HSE run on wolframite-type MgMoO4 (space group P2/c) finished: theoretical E_gap = 4.09 eV; vs experimental value: MgMoO4 (C2/m): optical gap 4.97 eV (the energy at which the edge's Urbach tails converge, from 100 to 500 K, by optical absorption, on a single crystal)
GW (G₀W₀@LDA) run on rock-salt MgSe (space group Fm-3m), -1% biaxial strain in the (001) plane finished: theoretical E_gap = 2.70 eV; vs experimental value: unstrained MgSe (zinc blende, F-43m): band gap 4.05 eV (300 K)